Computed values

According to r2SCAN meta-GGA, orthorhombic strontium lanthanum copper nitride SrLaCuN2 [Pnma] has a volume of 18 Å³/atom.
According to r2SCAN+U, hexagonal FeGaO3 (gallium ferrite) [P63/mmc] has a volume of 11 Å³/atom.
At the r2SCANh level, anosovite-type tantalum(V) nitride shows a volume of 13 Å³/atom. When it is measured, the volume is 12.82 Å³/atom (diffraction).
According to r2SCAN+rVV10, monoclinic cobalt tin arsenide Co3Sn3As4 [P21/c] has a volume of 17 Å³/atom.
At the r2SCAN+rVV10 level, tetragonal SF2 (sulfur difluoride) [P42/mnm] shows a volume of 20 Å³/atom.
At the r2SCAN meta-GGA level, monoclinic strontium gallium oxide SrGaO [P2/m] shows a volume of 20 Å³/atom.
At the r2SCAN meta-GGA level, Ga2Ge3N4 [P1] shows a volume of 13 Å³/atom.
At the r2SCAN+rVV10 level, In3GaSb4 [I-42m] shows a volume of 33 Å³/atom.
According to r2SCAN+rVV10, trigonal copper palladium telluride Cu2Pd3Te4 [P-3m1] has a volume of 20 Å³/atom.
According to r2SCAN+rVV10, triclinic B3 La2 N6 Y1 [P-1] has a volume of 12 Å³/atom.
According to r2SCAN meta-GGA, hexagonal La-Sn compound La3Sn [P63/mmc] has a volume of 32 Å³/atom. When La3Sn (Pm-3m) is measured, the volume is 33.65 Å³/atom (diffraction).
According to r2SCAN+rVV10, KBiRe2O6 [Pmn21] has a volume of 13 Å³/atom.
At the r2SCAN meta-GGA level, monoclinic C1 Ca1 F1 Sb1 [Pm] shows a volume of 19 Å³/atom.
According to r2SCAN meta-GGA, triclinic barium strontium arsenide BaSr5As3 [P-1] has a volume of 36 Å³/atom.
At the r2SCAN meta-GGA level, rhombohedral Cr-Ag-In compound CrAgIn8 [R-3m] shows a volume of 28 Å³/atom.
At the r2SCAN+rVV10 level, triclinic Hf1 S6 Se6 Th2 Zr3 [P1] shows a volume of 25 Å³/atom.